Computed values

Compound	Space group	System	Theory	Remark	Result	experiment
XeF2 adsorbed on Si(100)-(2×1), with one F on each dimer atom	-	coverage 0.85 per nm², reacted: split into Xe (unbound) and 2 × F (on Si), 2 Xe-F bonds opened	rev-vdW-DF2//r2SCAN+rVV10	not checked against measurements; other products may be lower	adsorption energy of the reacted state relative to the gas-phase molecule (negative if exothermic) -6.57 eV	-
amorphous phase of In-Ga-Zn-O with 1:4:1 cation stoichiometry	-	Ga atom (neighbours O at 1.84, 1.85 and 1.85 Å; H at 1.54 Å; nearest metal Zn at 2.90 Å; 1.54 Å from the defect) at an O vacancy holding one H (charge -1; as H on metal; the missing O was bonded to 1 In and 2 Ga; nearest metals Ga at 1.5 Å, In at 1.6 Å, Ga at 2.3 Å, Ga at 3.3 Å and Zn at 3.6 Å)	HSE06 ΔSCF on r2SCAN geometries	not checked against measurements; a learned potential made the glass; metals trap two of the electrons, and in HSE06 such forms are almost never as stable as charge +1; without the cell's charged background, about 0.2 eV higher per unit of positive charge	ΔBE(Ga 2p) relative to the Ga mean in the defect-free film -0.37 eV	-
Mn + Co system (two neutral atoms in free space)	-	lowest electronic state found, head-on collision, vs. center-of-mass energy	scalar-relativistic PBE0	not checked against measurements	closest-approach distance at 1 eV 1.788 Å; closest-approach distance at 3 eV 1.617 Å; closest-approach distance at 10 eV 1.351 Å; closest-approach distance at 30 eV 1.126 Å; closest-approach distance at 100 eV 0.904 Å; closest-approach distance at 300 eV 0.703 Å	-
orthorhombic ZrAu3	Pmmn, No. 59	in the setting with a < b	r2SCAN	-	unit cell dimension a 4.8404 Å; b-axis length 6.1386 Å; unit-cell parameter c 4.917 Å	a = 4.802 Å (polycrystal, X-ray Rietveld refinement, on the paper's own axes)
isolated Co adatom on one Ag layer pseudomorphic with Pt(111)	-	-	transition-state theory on r2SCAN+rVV10 with PBEsol's prefactor	not checked against measurements; the slab's magnetism may be an artefact; the added element's arrangement is assumed; only a scale, as the barrier is under 3 kT	Γ_hop per path in the easiest direction at 25 °C 2.9e+11 s⁻¹; Γ_hop per path in the easiest direction at 100 °C 4.4e+11 s⁻¹; Γ_hop per path in the easiest direction at 250 °C 7e+11 s⁻¹; Γ_hop per path in the easiest direction at 400 °C 9.1e+11 s⁻¹	-
an O vacancy with added N near the interface of amorphous Al2O3 on amorphous InGa3Zn2O8	-	0.3 Å into the amorphous InGa3Zn2O8 from interface 1	HSE06	one site in one model; includes a wider rearrangement of the stack; a lower structure may be missing; not checked against measurements	E_bind of N (isolated-atom reference, positive = stable against loss of the atom), same charge +2 with and without the atom 2.29 eV; energy required to remove the N atom to a free atom, with the Fermi level at the VBM of amorphous InGa3Zn2O8 5.46 eV; Eb(N) at EF = EC of a-InGa3Zn2O8 (vs. free N atom, Eb > 0 means bound) 3.84 eV	-
tetragonal (P42/nmc) ZrO2 with Ba on 3.12% of the cation sites and compensating vacancies on 1.56% of the O sites	-	clamped to the polar phase's (111) plane at -2% biaxial strain, in its own lowest orientation, one quasi-random Zr31BaO63 cell	r2SCAN+rVV10	not checked against measurements; the tetragonal cell is distorted, and is tetragonal only on average	orientationally averaged ε∞ 5.03	-
orthorhombic RhSi	Pnma, No. 62	exchange of a host Si atom with a neighboring Si vacancy, jump vector (-0.5, 0, -0.39) in fractional coordinates, jump length 3.71 Å	PBEsol	not checked against measurements	forward hop barrier 2.88 eV	-
one B atom filling a single Ni vacancy 0.2 Å beneath the Al/Ni-terminated (110) facet of NiAl	-	-	BEEF-vdW on rescaled rev-vdW-DF2 geometries	the same calculation in rev-vdW-DF2 missed its lab check on pure metals	E_sub (B from BH3(g) − 3/2 H2(g), Ni to FM bulk Ni) 1.40 eV; ΔE_seg (this site minus the equivalent site at 4.2 Å depth) -0.52 eV	-
[Fe(NH3)2(OH)(H2O)3]²⁺ dissolved in water	-	high-spin octahedral, S = 5/2	ωB97M-V/SMD//B3LYP-D4 with no outer waters	-	IAO charge on Fe 1.88 e; average intrinsic atomic orbital (IAO) charge per ammonia ligand 0.18 e; q_IAO(OH ligand) -0.56 e; mean IAO partial charge on the H₂O ligands 0.11 e; intrinsic atomic orbital (IAO) charge of the most positive hydrogen 0.442 e; Fe atomic spin density 4.29	-
(101) surface of α-cristobalite SiO2 with a single-silanol density of 4.9 nm⁻²	-	Hf atom (in C7H13HfN2; bonded to 2 N and 5 C, and to O of the surface) of the adsorbed product of the step O-Hf(C5H5)(NMe2)2* + NH3 → O-Hf(C5H5)(NH2)(NMe2)* + HNMe2 (earlier: HfCp(NMe2)3 binds at O-H and loses NMe2 as HNMe2), coverage = 0.61/nm2	HSE06 ΔSCF on r2SCAN+rVV10 geometries	not checked against measurements; the product may have lower forms; less sure for a transition metal in a compound	shift in Hf 4f7/2 binding energy from that of Hf bound to 3 N and 5 C in tris(dimethylamido)cyclopentadienylhafnium vapour 1.27 eV	-
molybdenum interstitial in amorphous Zr2Al2O7	-	q = +3, EF = Eg/2 above the VBM, average of the lowest-energy sites of all cells	HSE06 on r2SCAN geometries	not checked against measurements; a learned potential made the glass	formation energy with μ_Mo set to the energy of an isolated Mo atom -5.31 eV	-
unsupported 6-cation-layer Hf0.5Zr0.5O2 (001) slab cleaved from the monoclinic P21/c phase	-	alternating Hf and Zr planes, 2 HF adsorbed per 27 Å² cell on each surface	PBEsol on r2SCAN+rVV10 geometries	not checked against measurements	surface energy σ (mean of both faces, relative to the crystal and free HF at 0 K) -0.68 J/m^2; relative energy ΔE taking the bulk m-phase (P21/c) and isolated HF at 0 K as zero -189.1 meV per cation; ΔE_bulk of the parent phase relative to the m-phase (P21/c) 0.1 meV per cation; adsorption energy per HF relative to the bare film (negative if favorable) -1.912 eV	-
N at the coherent Cu(111)/bilayer h-BN interface	-	one impurity atom per 0.66 nm², near-coincidence match of 1:1 surface cells, in-plane rotation 0°, misfit accommodated by straining BN 0.7% and 0.7%	RPBE+D4	the same calculation in r2SCAN missed its lab check; an idealized interface, with no sites tried inside the BN	Rice-Wang change in cleavage work per impurity atom (negative when embrittling), impurity left on the Cu side of the cleaved interface 0.34 eV	-
the reaction CH3O* → CH3* + O* on Si/Ti-terminated Ti5Si3(0001)	-	-	rev-vdW-DF2	this method missed its lab check; the program warned about an electronic state	transition-state energy relative to the adsorbed reactant 0.89 eV	-
Zr(NMe2)4 adsorbed on bare Rh(111)	-	1.01 intact molecules per nm²	r2SCAN+rVV10	-	deformation energy of the surface 0.64 eV; adsorbate contribution to the deformation energy 1.12 eV; interaction term of the adsorption energy, with adsorbate and surface in their deformed geometries -5.90 eV; E_ads,nl (nonlocal dispersion part of the adsorption energy) -1.50 eV	-